DFT results

[WC+SOC] rock-salt BaS (Fm-3m): calculated band gap = 2.1 eV; vs expt.: band gap 3.78 eV (rock salt, indirect)
[PET-MAD-S 1.6 (machine-learned potential)] SrPbNb2O6 (P4/mmm), -1% uniaxial strain along [001]: V/N = 13 Å³ per atom
[HSE06@PBE] defect chalcopyrite CdGa2Se4, -1% biaxial strain in the (001) plane: calculated band gap = 2.1 eV; vs expt.: unstrained CdGa2Se4 (I-4): band gap 2.47 eV (powder, 295 K, diffuse reflectance)
[r²SCAN] AlGaB4N6 (Pm), -1% biaxial strain in the (001) plane: calculated minimum vertical band gap = 3.310 eV
[PBEsol] ZrTi3Si4 (Pmmm): density of states N(E) averaged over approximately EF ± 0.2 eV = 0.554 states/eV per atom
[revTPSS] orthorhombic LuLaTe6 (Amm2, #38), +2.4% uniaxial strain along [100]: density of states N(E) averaged over approximately EF ± 0.2 eV = 0.243 states/eV per atom
[MS2] antiperovskite La3InN (Pm-3m, #221), +2.4% biaxial strain in the (001) plane: density of states N(E) averaged over approximately EF ± 0.2 eV = 0.490 states/eV per atom
[r²SCAN] Ge2HfN4 (Pm): calculated minimum vertical band gap = 1.976 eV
[r²SCAN] tetragonal KLaHf2S6 (P4/mmm, #123): V/N = 24 Å³ per atom
[PET-OMAD-S (machine-learned potential)] orthorhombic GaVS4 (Cmcm, #63), -0.8% biaxial strain in the (001) plane: V/N = 20 Å³ per atom
[PBE] tetragonal NaLi2F3 (I4/mmm, #139), +2% uniaxial strain along [001], other dimensions held: strain energy per atom = 0.760 meV per atom, stress along the uniaxial loading direction (positive for tension) = 1.841 GPa
[PBE] Ba3SrCo4O12 (Pm), no spin (remark: doubtful): density of states N(E) averaged over approximately EF ± 0.4 eV = 0.688 states/eV per atom
[LDA] Mo3ReS6Se2 (Cm): calculated band gap = 0.0 eV
[r²SCAN] Sn3N4 (P31c) (remark: without LO-TO splitting): highest optical phonon frequency at Γ = 773 cm⁻¹
[r²SCAN] monoclinic ZrNbSi4 (C2/m, #12): average Nb-site bond length (10 nearest neighbors) = 2.745 Å
[PBE] orthorhombic ordered Ba0.5Sr0.5TiO3 (Amm2, #38), +1.2% shear strain between [010] and [001]: average electron effective mass = 0.77 m₀
[PBEsol] orthorhombic TiTaSiGe (Pmmm, #47), +0.75% biaxial strain in the (001) plane: longest Ta–X distance (X = first-shell neighbor) = 2.947 Å, out-of-plane strain ε⊥ for the (001) orientation = -0.704 %
[PBEsol] W2TeSe3, sheet (remark: doubtful): CBM depth below vacuum = 3.7 eV
[PBEsol] trigonal SnPbSSe (P3m1, #156): formation energy from the elements = -0.4 eV per atom
[PET-OMAD-S (machine-learned potential)] cubic CsKAgScCl6 (F-43m, #216) (remark: without LO-TO splitting): highest optical phonon frequency at Γ = 303 cm⁻¹
[GW (G0W0 from LDA)] hexagonal WSeTe (P63mc, #186) (remark: doubtful): calculated band gap = 0.9 eV
[PBE] CdHgTe2 (P4/mmm), -0.75% uniaxial strain along [001]: calculated band gap = 0.0 eV
[LDA] trigonal ScCu2GaO4 (P-3m1, #164): calculated band gap = 1.1 eV
[revPBE] monoclinic Al2SiO5 (C2/c, #15) (remark: doubtful: it includes the strain energy of another functional's geometry): total-energy difference E − E_P-1 = 98.05 meV per atom
[PBE] monoclinic LuScSi2O7 (C2, #5): formation energy from the elements = -3.2 eV per atom
[WC] cubic ordered Sn0.5Si0.5O2 (F-43m, #216): calculated minimum vertical band gap = 2.922 eV
[LDA] CuPt-ordered In0.5Ga0.5P: lowest Γ-point phonon frequency excluding acoustic modes (imaginary reported as negative) = 62.83 cm⁻¹
[r²SCAN] monoclinic CuTe2I (P21/c, #14), +4.5% shear strain between [001] and [010] (remark: doubtful): average electron effective mass = 0.76 m₀
[PBE] orthorhombic Cs2AgAuI3Cl3 (Fmm2, #42): V/N = 40 Å³ per atom
[r²SCAN] orthorhombic TiPtSiGe (Pmc21, #26), +4.5% biaxial strain in the (001) plane, other dimensions held (remark: doubtful): longest Pt–X distance (X = first-shell neighbor) = 2.693 Å
[WC] Ruddlesden-Popper Sr2ZrO4, -1.6% uniaxial strain along [001] (remark: doubtful): average electron effective mass = 0.50 m₀
[optB88-vdW] monoclinic FeCo4 (C2/m, #12): magnetization M = 1.8 Bohr magnetons per atom; vs expt.: Fe0.2Co0.8 (alloy): saturation moment per atom 1.95 μB